Formula & Theory & V/N [Å^3/atom] & measured \\
\hline
Heusler Co$_2$MnGe & DFT (r2SCAN) & 11.5 & - \\
cubic KTaO$_3$ & rVV10 & 13.0 & volume 12.69 Å³/atom (298 K, diffraction) \\
CsCl-type CoSi & DFT (PBE) & 10.8 & - \\
zinc-blende GaN & SCAN & 11.4 & GaN (P63mc): volume 11.52 Å³/atom (diffraction) \\